When CHN (I4mm) is calculated with DSH, the calculated minimum vertical band gap is 11.65 eV.
We ran r²SCAN+rVV10 on Pb4Bi4Se5Te5 (Pm, #6) (+1.6% biaxial strain in the (001) plane) and found that its unit-cell parameter a is 7.656 angstrom, its lattice parameter b is 4.427 angstrom, its lattice parameter c is 17.10 angstrom, its density is 7.730 g/cm³, its avg. NN distance rNN is 3.033 angstrom and its shortest Bi–X distance (X in the first shell) is 2.864 angstrom.
We ran DSH on cotunnite (lead dichloride) (+2.25% shear strain between [010] and [100]) and found that its calculated minimum vertical band gap is 5.800 eV. Experimentally, unstrained PbCl2 (orthorhombic, Pnma) has a band gap of 4.88 eV (298 K).
We ran r²SCAN+D3(BJ) on C7H11NO5 (P-1, #2) (+2% uniaxial strain along [010]) (remark: doubtful) and found that its hole conductivity effective mass (directional harmonic mean) is 7.554 m₀.
When MgCd3Se3Te (Amm2, #38) is calculated with DFT-PBEsol, the transverse sound velocity vt of the polycrystalline aggregate is 1.679 km s⁻¹ and the Debye temperature from elastic constants is 182.8 K.
We ran HSE12 on B11 TiAu (P4/nmm, #129) (+2% biaxial strain in the (001) plane) and found that its calculated VBM–CBM gap is 0.00 eV.
When Ag2Zn3Al3 (R32, #155) is calculated with DFT-PBEsol, the E_f is -0.04 eV/atom.
When FeAl5Cd (Ama2, #40) is calculated with PET-OMat-S (machine-learned potential), the mean atomic volume is 16.1 Å3/atom.
When Cs2La2TeSe3 (P3m1) is calculated with GW (G0W0 from HSE06), the calculated VBM–CBM gap is 2.86 eV.
We ran MACE-MPA-0 (machine-learned potential) on InBPSb (P3m1, #156) (-2.4% uniaxial strain along [1-100]) and found that its mean atomic volume is 22.2 Å3/atom.
When Ru3Ir2Co2 (R-3m, #166) is calculated with optB86b-vdW, the net magnetization is 0.42 μB/atom.
When V2Pd3 (I4/mmm, #139) (-1.5% uniaxial strain along [110]) is calculated with DFT-r2SCAN, the N(E) within ~0.2 eV of EF is 0.967 states/eV per atom, the total energy per atom referenced to zero strain is 1.211 meV atom⁻¹ and the axial stress under uniaxial loading (tensile positive) is -1.639 GPa.
We ran r²SCAN+D4 on C9H3Cl2NO2S (C2/c, #15) and found that its calculated VBM–CBM gap is 2.87 eV.
When a sheet of ZrSnSe4 (+0.5% biaxial strain in its plane) is calculated with DFT (LDA), the N(E) within ~0.2 eV of EF is 0.232 states/eV per atom.
We ran DFT-r2SCAN on Hf4NbN4 (I4/m, #87) and found that its elastic stiffness coefficient c33 is 499.4 GPa, its elastic stiffness coefficient c44 is 133.6 GPa, its Hill-averaged Poisson ratio is 0.249, its longitudinal wave speed cL in a polycrystal is 6.011 km s⁻¹, its transverse sound velocity vt of the polycrystalline aggregate is 3.476 km s⁻¹ and its Debye temperature from elastic constants is 494.1 K.
When Ca3AlNSb2 (Immm, #71) is calculated with MACE-MPA-0 (machine-learned potential), the Voigt–Reuss–Hill shear modulus is 27.94 GPa, the isotropic Young's modulus in the Voigt–Reuss–Hill (VRH) scheme is 71.50 GPa, the Hill-averaged Poisson ratio is 0.280, the longitudinal wave speed cL in a polycrystal is 4.707 km s⁻¹, the transverse sound velocity vt of the polycrystalline aggregate is 2.603 km s⁻¹ and the Debye temperature from elastic constants is 302.4 K.
We ran DFT-HSE06 on 87R-silicon carbide and found that its unit-cell parameter a is 3.074 angstrom, its lattice parameter c is 218.7 angstrom, its density is 3.238 g/cm³, its avg. NN distance rNN is 1.882 angstrom, its shortest C–X distance (X in the first shell) is 1.881 angstrom and its maximum distance from C to its first-shell neighbors is 1.890 angstrom. As measured, it has a = 3.08, c = 211.4 Å (84R). As measured, SiC (α, P63mc) has a density of 3.15 g/cm³ (single crystal, whisker).
We ran v2-sregTM on Ga2B2P3Sb (R3m, #160) and found that its hole conductivity effective mass (directional harmonic mean) is 0.244 m₀.
When sodium nitride (Pm-3m, #221) is calculated with WC, the mean atomic volume is 26.1 Å3/atom. In the lab, it shows a volume of 26.37 Å³/atom (293 K, diffraction).
We ran MACE-MPA-0 (machine-learned potential) on Ru6Cd5P (Immm, #71) (at 20 GPa) and found that its mean atomic volume is 14.8 Å3/atom.
We ran WC on RbScS2 (P6_3/mmc, #194) (on the lattice of CsScS2) and found that its calculated VBM–CBM gap is 1.70 eV.
We ran GFN1-xTB (tight binding) on GeSi4 (I41/amd) and found that its Voigt–Reuss–Hill shear modulus is 43.46 GPa, its isotropic Young's modulus in the Voigt–Reuss–Hill (VRH) scheme is 110.8 GPa, its elastic stiffness coefficient c11 is 146.5 GPa, its elastic stiffness coefficient c12 is 38.69 GPa, its elastic stiffness coefficient c13 is 60.67 GPa and its elastic stiffness coefficient c33 is 122.7 GPa. As measured, Si0.8Ge0.2 (alloy, Fd-3m) has a Young's modulus of 141 GPa (polycrystal, n-type, spark plasma sintered, nanoindentation).
We ran DFT-HSE06 on MnB2 (P6/mmm) and found that its calculated VBM–CBM gap is 0.00 eV. In experiments on MnB2 (P6/mmm), the band gap is 0 eV (a metal, no gap).
When NiRhAl2 (Fm-3m, #225) is calculated with PET-OMat-S (machine-learned potential), the frequency of the lowest Γ-point optical mode (negative values denote imaginary frequencies) is 164.3 cm⁻¹.